Simulation summary

Cs2La2S3 (R-3m) was studied in rev-vdW-DF2, where its V/N equals 36 A^3/atom.

Within r²SCAN, against HSE06's band edges, P incorporated on the Se sublattice in CdBeSe2 (I-42d) is found to have a P acceptor transition level relative to the VBM of 0.81 eV and a depth of the deepest CTL from the closest band edge of 0.81 eV.

A (10-10) slab of LiPtBi (P63/mmc) was studied in r²SCAN+rVV10, where its surface energy equals 0.8 J/m².

Within hybrid DFT (HSE06), KAgSc2V4O14 (Pc) is found to have a net spin moment of 0.0 μB per atom.

Within DFT (r2SCAN), UB6O12 (R-3) is found to have an elongation of the Wulff shape of 1 and a dominant facet family's share of the equilibrium crystal shape (ECS) area of 92 %.

A (103) slab of LiMg6Ni (I4/mmm) (no spin) was studied in DFT (r2SCAN), where its work function φ equals 3.2 eV.

Within DFT (r2SCAN), a (3-1-24) slab of Li3Ti7Ir7Cu3Ga3Sb4 (R3) (remark: may be polar) is found to have a surface energy of 1.6 J/m².

BaLaSbO (P4/nmm) was studied in r²SCAN+rVV10, where its bulk modulus K equals 55 GPa.

Within DFT (r2SCAN), Hf4AsN4Te (P-3m1) is found to have a modulus of rigidity (G) of 71 GPa and an E-modulus of 184 GPa.

NbSbS2 (R-3m) was studied in r²SCAN+rVV10, where its calculated density equals 5.16 g/cm³, its energy relative to competing phases equals 70 meV/atom, its cohesive energy equals 4.78 eV per atom and its density of states at the Fermi energy equals 0.56 per eV per atom.

Within r²SCAN+rVV10, BaTiN2 (P21/c) is found to have a modulus of rigidity (G) of 27 GPa and an E-modulus of 72 GPa.

CaAl2C2 (P-3m1) was studied in DFT (r2SCAN), where its formation energy from the elements equals -0.4 eV per atom.

Within DFT (r2SCAN), LiBaAlTe3 (Cmcm) is found to have a net spin moment of 0.0 μB per atom.

LuFe2SiC (Cmcm) was studied in DFT (r2SCAN), where its calculated bandgap energy equals 0.0 eV.

Within DFT (r2SCAN), CuTi27N21 (Cm) is found to have a formation energy from the elements of -1.7 eV per atom.

TlScAl4CSe6 (F-43m) was studied in r²SCAN+rVV10, where its V/N equals 23 A^3/atom.

A (001) slab of Ca3PbSe4 (I4/mmm) was studied in r²SCAN+rVV10, where its surface energy equals 0.5 J/m².

Within r²SCAN+rVV10, a (110) slab of Tl3In2AlSe6 (I4/mcm) is found to have an ionisation energy of 4.8 eV.

Within DFT (r2SCAN), ZnIn2SnO6 (R3) is found to have a bulk modulus K of 181 GPa.

Hf5C3Te (P-62m) was studied in DFT (r2SCAN), where its calculated density equals 12.27 g/cm³, its cohesive energy equals 7.19 eV per atom and its density of states at the Fermi energy equals 0.286 per eV per atom.

Within DFT (r2SCAN), a (111) slab of ScNb4Ge3 (I4/mcm) is found to have a surface energy of 1.8 J/m².

Within DFT (r2SCAN), a (102) slab of Pt7Al (P4/mbm) is found to have a r²SCAN adsorption energy E_ads of molecularly adsorbed H2O of -0.80 eV.

2H-WTe2 (P63/mmc) was studied in r²SCAN+rVV10, where its calculated bandgap energy equals 1.0 eV. Measurements on WTe2 (1T' monolayer, Pmn21) find a band gap of 0.06 eV (monolayer, film, doped, ARPES).

Ag2In8As7Te3 (C2) was studied in DFT (r2SCAN), where its V/N equals 30 A^3/atom.

ErY2CuO6 (C2/m) was studied in DFT (r2SCAN), where its formation energy from the elements equals -3.1 eV per atom.

AcZrO2N (Pna21) was studied in DFT (r2SCAN), where its formation energy from the elements equals -3.0 eV per atom.

LaYCu4 (C2/m) was studied in DFT (r2SCAN), where its net spin moment equals 0.0 μB per atom.

Within hybrid DFT (HSE06), monoclinic AlNbO4 (C2/m) is found to have a calculated lowest direct bandgap of 5.37 eV.

The (100) surface of TlIn2F7 (Immm) was studied in r²SCAN+rVV10, where its surface energy equals 0.5 J/m².

Within DFT (r2SCAN), GeSi2C3 (Cmc21) is found to have a calculated density of 4.21 g/cm³, an energy relative to competing phases of 126 meV/atom and a cohesive energy of 6.08 eV per atom.

NaAg3O4 (Pm-3n) was studied in DFT (r2SCAN), where its calculated density equals 6.73 g/cm³, its energy relative to competing phases equals -29 meV/atom, its cohesive energy equals 3.14 eV per atom and its density of states at the Fermi energy equals 0.37 per eV per atom.

Within DFT (r2SCAN), ScGa3O6 (R-3) is found to have a bulk modulus K of 221 GPa.